Simulation summary

With PET-OMat-S (machine-learned potential), we obtain for Mg2B [P-3m1] an E_f of -0.05 eV/atom. Calculations on Mg3CdTe4 [P-43m] (uniaxial strain ε = -1.5% along [111]) with PET-MAD-S 1.6 (machine-learned potential) yield a V/N of 33.9 Å³ per atom. Calculations on WMoRh2 [Cmmm] with PET-OMAD-S (machine-learned potential) yield an E_f of -0.17 eV/atom. With PBEsol, we obtain for AlSbO4 [P3121] (on the lattice of AlAsO4) (remark: without LO-TO splitting) a top zone-centre optical mode of 908 cm^-1. With PET-OMat-S (machine-learned potential), we obtain for MgYAuGa [F-43m] a lowest q = 0 optical phonon frequency ν_opt (minus sign if imaginary) of 76.06 cm^-1. Calculations on Hf2NbGa [P4/mmm] with PBEsol yield a lowest q = 0 optical phonon frequency ν_opt (minus sign if imaginary) of 102.7 cm^-1, a basal-plane resistivity due to electron-phonon scattering at 300 K of 30.09 μΩ·cm, a phonon-limited resistivity along the c axis at 300 K of 98.39 μΩ·cm, an electron-phonon interaction constant lambda of 0.806 and a mean free path of electrons at 300 K of 2.586 nm. With HSE06, we obtain for BaSnV2O8 [P-3m1] a calculated Eg of 4.97 eV. Calculations on NbZr2Zn3 [P4/mmm] with r²SCAN yield a calculated density of 7.440 g/cm³, a mean distance to the closest neighbouring atom of 2.811 Å, a unit-cell parameter a of 3.416 Å, a cell parameter along the c axis of 9.019 Å and a Nb-site bond length averaged over the 8 nearest neighbours of 2.774 Å. Calculations on Ti3Ge [Pm-3m] with AM05 yield an electronic density of states near the Fermi level (within about 0.2 eV) of 1.240 states/eV per atom. Calculations on VSi2 [Fddd] (-1% isotropic strain within the (100) plane) with PBEsol yield a V/N of 12.2 Å³ per atom. In experiments on unstrained VSi2 (P6422), the volume is 12.82 Å³/atom (diffraction). Calculations on Cr6AlGaN2 [Fm-3m] with PBEsol yield an electronic density of states near the Fermi level (within about 0.2 eV) of 1.003 states/eV per atom, a Voigt–Reuss–Hill shear modulus of 126.8 GPa, a modulus of elasticity (Hill average) of 327.0 GPa, a second-order elastic constant C11 of 517.6 GPa, a second-order elastic constant C12 of 130.5 GPa and a second-order elastic constant C44 of 94.87 GPa. Calculations on double perovskite Sr2AlTaO6 [Fm-3m] with ωB97X yield a calculated Eg (direct) of 10.42 eV. With rVV10, we obtain for Ca2HgI4 [R-3m] an E_f of -1.67 eV/atom. Calculations on Sc2HfS4 [Cmmm] with SG4 yield an E_f of -1.85 eV/atom. Calculations on Mg3CdO4 [P-43m] with DD-PBE0 yield a calculated Eg (direct) of 4.566 eV. Calculations on HfCuSn [P4/nmm] with SevenNet-l3i5 (machine-learned potential) (remark: doubtful: it relaxed to a cell whose proportions differ from the given one's by over 8%) yield an E_f of -0.20 eV/atom.